Calculated properties

Fe8Ga(31-2) surface [C2/m] | r2SCAN | vacuum work function: 4.74 eV
wurtzite GaN [P63mc] | HSE06 | calculated direct gap E_g^dir: 3.21 eV | calculated E_gap with SO coupling: 3.20 eV | mass per unit volume: 6.11 g/cm3 | energy relative to competing phases: -554 meV atom⁻¹ [measured: band gap = 3.4 eV (wurtzite, optical), band gap = 3.4 eV (hexagonal), density = 6.1 g/cm³ (hexagonal, 293 K)]